Simulation summary

We ran PBEsol on Si2GeO6 (C222, No. 21) (under biaxial strain of +2% in the (100) plane, other dimensions fixed) and found that its mean electron effective mass is 0.53 m_e.
When W2IrPt (Pmm2) (-2.25% biaxial strain in the (100) plane) is calculated with MS2, the density of states within about 0.2 eV of the Fermi level is 0.506 states/eV per atom and the mean Fermi velocity is 4.939 10⁵ m/s.
We ran PBEsol on PbF2 (Fm-3m) (-1.5% biaxial strain in the (111) plane) and found that its energy relative to the unstrained cell is 2.463 meV/atom and its mean in-plane stress, positive in tension is -1.508 GPa.
We ran MACE-MPA-0 (machine-learned potential) on TbAg2Ga (Fm-3m) and found that its volume is 20.2 Å³/atom.
Experiment gives CoPt (P4/mmm) a volume of 13.34 Å³/atom (diffraction). We ran MEAM (force field) on L11 CoPt and found that its volume is 13.6 Å³/atom.
When ordered Bi2Te1.5S0.5Se (Pm, No. 6) (-1% strain applied along the [001] axis) is calculated with HSE06@PBE, the calculated smallest direct gap is 0.986 eV.
When L12 Fe3Pt (Pm-3m, No. 221) ((001)-plane biaxial strain: +1%) is calculated with PBE, the density is 11.57 g/cm³, the mean distance to the nearest neighbour is 2.628 Å, the shortest distance from Pt to its first shell of neighbours is 2.628 Å, the longest distance from Pt to its first shell of neighbours is 2.665 Å and the strain normal to the (001) plane is -1.872 %.
When ordered Cd0.5Zn0.5O (P3m1, No. 156) ((0001)-plane biaxial strain: +1%) is calculated with PBE (remark: doubtful: the gap is so narrow that the bands may be crossed or inverted), the calculated smallest direct gap is 0.048 eV.
We ran PBE on PdAuPb4 (I422, No. 97) ((001)-plane biaxial strain: +1.2%) and found that its volume is 25.9 Å³/atom.
We ran PET-OMat-S (machine-learned potential) on MgGeSi2N4 (I-4, No. 82) and found that its lowest optical phonon at the zone centre (negative if imaginary) is 99.85 cm⁻¹.
We ran r2SCAN on cadmium metastannate (R32, No. 155) ((0001)-plane biaxial strain: +1.5%) (remark: without LO-TO splitting) and found that its highest zone-center phonon frequency is 625 cm-1.
When cubic PbMoO3 is calculated with PBEsol+U, the lowest optical phonon at the zone centre (negative if imaginary) is 33.41 cm⁻¹.
We ran HSEsol on InScO3 (R-3, No. 148) (lattice fixed to that of InGaO3) and found that its calculated smallest direct gap is 5.610 eV.
We ran WC on TaPtSi (F-43m, No. 216) and found that its lowest optical phonon at the zone centre (negative if imaginary) is 170.8 cm⁻¹.
When HfTa3O8 (Immm) is calculated with SevenNet-l3i5 (machine-learned potential), the bulk modulus is 246 GPa.
When Zr2TiPdSi4 (Pm, No. 6) ((010)-plane biaxial strain: +2.4%) is calculated with r2SCAN, the density of states within about 0.2 eV of the Fermi level is 0.516 states/eV per atom, the energy relative to the unstrained cell is 10.15 meV/atom and the mean in-plane stress, positive in tension is 3.904 GPa.
We ran PBEsol on ScGa3N4 (P-6m2) (at 3 GPa) and found that its calculated smallest direct gap is 0.980 eV.
When Pd4S5F3 (Imm2) (at 9 GPa) is calculated with PBEsol, the density of states within about 0.4 eV of the Fermi level is 0.601 states/eV per atom.
When ordered SnS0.25Se1.25Te0.5 (P3m1, No. 156) ((0001)-plane biaxial strain: +1%) is calculated with PBE+D3(BJ), the density of states within about 0.4 eV of the Fermi level is 0.279 states/eV per atom and the mean in-plane stress, positive in tension is 0.783 GPa.
We ran PBEsol on ordered Ge0.9Si0.1 (I-4m2, No. 119) (sheared by +2.25% between the [100] and [001] axes) and found that its energy relative to the unstrained cell is 2.182 meV/atom and its shear stress is 1.336 GPa.
We ran r2SCAN on Pb3STe2 (I4/mmm, No. 139) (under biaxial strain of +1.6% in the (001) plane, other dimensions fixed) and found that its mean distance to the nearest neighbour is 3.079 Å, its shortest distance from S to its first shell of neighbours is 2.954 Å and its longest distance from S to its first shell of neighbours is 3.243 Å.
When BaCa2Sn3O9 (P4/mmm, No. 123) is calculated with PBEsol, the mean electron effective mass is 0.20 m_e.
We ran PBE+D3(BJ) on ordered W0.75Mo0.25Se2 (Imm2, No. 44) ((010)-plane biaxial strain: -1.5%) and found that its longest distance from Se to its first shell of neighbours is 2.528 Å and its strain normal to the (010) plane is 0.612 %.
We ran LDA on GeSi2N4 (R3m) and found that its mean electronic relative permittivity is 5.841.
When Li2F (P-3m1, No. 164) is calculated with PBE+SOC, the density of states within about 0.2 eV of the Fermi level is 0.135 states/eV per atom.
As measured, unstrained W0.50Ta0.50Se2 (alloy, CdCl2 type, R-3m) has a density of 8.999 g/cm³ (powder, X-ray density). We ran PBE+D3(BJ) on TaWSe4 (P-6m2, No. 187) (-1% strain applied along the [11-20] axis) and found that its lattice constant c is 12.71 Å, its density is 9.204 g/cm³, its mean distance to the nearest neighbour is 2.560 Å, its shortest distance from Se to its first shell of neighbours is 2.544 Å, its longest distance from Se to its first shell of neighbours is 2.584 Å and its mean transverse strain is 0.182 %.
We ran HSE06@PBE on BaNCSCl (P2_1/m, No. 11) (+3% strain applied along the [010] axis) and found that its calculated smallest direct gap is 5.442 eV.
We ran WC on Co6Cu (R-3m, No. 166) and found that its net magnetic moment is 1.35 μB/atom.
We ran PBE on Ga2AlSb3 (Imm2, No. 44) and found that its lowest optical phonon at the zone centre (negative if imaginary) is 57.66 cm⁻¹.
When SrNi2As2 (I4/mmm) (+3% biaxial strain in the (001) plane) is calculated with PET-MAD-S 1.6 (machine-learned potential), the volume is 18.3 Å³/atom.
We ran rev-vdW-DF2 on YInN2 (R-3m, No. 166) and found that its volume is 13.8 Å³/atom.
When ScTlS2 (P6_3/mmc, No. 194) is calculated with PW91, the calculated smallest direct gap is 1.649 eV.